1. InBiBa4O8 [Cmmm, orthorhombic]: HSE06 calculated least direct gap 2.87 eV, calculated band gap with spin-orbit coupling 2.66 eV
2. Nb2Cu3O8 [P-1, triclinic]: r2SCAN+U largest atomic moment 0.71 μB, magnetisation 0.00 T, lead of parallel spins over the best other order -7 meV per magnetic atom [observed: ordered moment = 0.89 μB (triclinic, polar helicoidal magnetic phase, powder, for Cu, 1.6 K)]
3. SnLi2GeS4 (101) [I-42m, tetragonal]: r²SCAN ionization potential 5.40 eV
4. C14H12N4S2F2 (1-10) [P-1, triclinic]: r2SCAN+rVV10 surface energy 0.16 J/m²
5. Cs2SiO4H2 [P-1, triclinic]: r²SCAN formation energy -2.05 eV per atom
6. Rh2SmGe2 [I4/mmm, tetragonal]: r²SCAN formation energy -0.97 eV per atom
7. IrBiBa2O6 [R-3, rhombohedral]: PBEsol+DMFT at 600 K magnetic ions' share of the states at the poorer edge of the gap by DMFT, taken as 0 if there is no gap or a wide band sets it 0.00 %
8. BaAgAs [P63/mmc]: HSE06 calculated band gap 0.61 eV
9. K2P2S6 [Immm]: r2SCAN+rVV10 net magnetic moment 0.00 μB per atom
10. SiF4 [I-43m]: r2SCAN+rVV10 volume 14.4 Å³ per atom [observed: volume = 15.83 Å³/atom (diffraction)]
11. CoNb2 [I4/mcm, tetragonal]: r²SCAN bulk modulus 210 GPa
12. ZrNiIr [P63/mmc]: r²SCAN net magnetic moment 0.00 μB per atom
13. ScP5 [P2_1/m, monoclinic]: AFQMC on cohesion (against r2SCAN+rVV10) correction by AFQMC to the cohesive energy -0.10 eV per atom
14. CrMnNaF6 [P321, trigonal]: r2SCAN+U shear modulus 22 GPa, Young's modulus 59 GPa
15. ilmenite NaSbO3 (0001) [R-3, rhombohedral]: r2SCAN+rVV10 surface energy 0.47 J/m²
16. Zn2MgTe3 (33-1) [Cc, monoclinic]: r²SCAN surface energy 0.33 J/m²